Computed values

At the hybrid DFT (HSE06) level, Mo2Ta (P6_3/mmc) shows a computed bandgap energy of 0.00 eV.
At the DFT (r2SCAN) level, NbB4 (Immm) shows a DOS within ~0.2 eV of E_F of 0.291 states/eV per atom.
At the DFT (r2SCAN) level, wurtzite-stannite copper cadmium germanium sulfide (-0.5% (010) biaxial strain) shows a strain energy of 0.469 meV atom⁻¹ and an average in-plane normal stress (+ tensile, − compressive) of -0.664 GPa.
According to hybrid DFT (HSE06), Ga4PAsBiSb (Pm) (remark: doubtful: it includes the strain energy of another functional's geometry) has a formation energy per atom of -0.24 eV atom⁻¹.
At the DFT-PBEsol level, PuOs2 (P63/mmc) (+2.25% shear strain between [1-100] and [11-20]) shows a DOS within ~0.4 eV of E_F of 2.173 states/eV per atom, a near-E_F spin polarization of 57.22 %, a maximum atom-resolved spin moment of 4.509 Bohr magnetons, a strain energy of 1.213 meV atom⁻¹ and a tangential stress of 0.961 GPa.
At the rVV10 level, C22H18O2 (P-1) (at 3 GPa) shows an atomic volume of 7.9 A^3/atom. Experimentally, C22H18O2 (P-1) at ambient pressure has a volume of 9.35 Å³/atom (100 K, diffraction).
According to DFT-PBEsol, Sn2Pb5Se7 (Immm) (Immm ordering, 48% unlike pairs) has a formation energy per atom of -0.51 eV atom⁻¹.
At the MS1 level, AgNi4Ca2Sb3 (P-4m2) (at the lattice parameters of Ca2Pd4AgSb3) (remark: doubtful) shows a DOS within ~0.2 eV of E_F of 0.618 states/eV per atom.
According to DFT (r2SCAN), InAl3Cu2Ag (Amm2) has a formation energy per atom of 0.04 eV atom⁻¹.
According to hybrid DFT (HSE06), Au7LuCa2P3 (I-4m2) has an atomic volume of 20.0 A^3/atom.
At the mBEEF level, yttrium hexaboride (Pm-3m) (+1% axial strain in the [111] direction) shows an atomic volume of 9.8 A^3/atom.
According to DFT-PBEsol, ZnSbAs (P3m1) has a DOS within ~0.2 eV of E_F of 0.377 states/eV per atom and an avg. Fermi velocity v_F of 9.413 10⁵ m/s.
At the DFT (r2SCAN) level, RhLaCd2 (Cmcm) (+2% axial strain in the [010] direction) shows a DOS within ~0.2 eV of E_F of 0.531 states/eV per atom, a strain energy of 2.769 meV atom⁻¹ and a uniaxial stress σ (positive in tension) of 2.060 GPa.
At the PET-OMAD-S (machine-learned potential) level, Zr4MgN5 (Immm) (-1.5% (001) biaxial strain) shows an atomic volume of 11.3 A^3/atom.
At the DFT (r2SCAN) level, C4Si (R3m) (-2.4% axial strain in the [0001] direction) shows a lattice parameter a of 2.776 Å, a c of 33.42 Å, a density of 3.400 g/cc, a mean NN distance of 1.592 Å, a shortest Si nearest-neighbour distance of 1.753 Å and a maximum distance from Si to its first-shell neighbors of 1.845 Å.
At the DFT (LDA) level, LaSiO (R-3m) shows a computed lowest direct band-gap energy E_dir of 0.804 eV.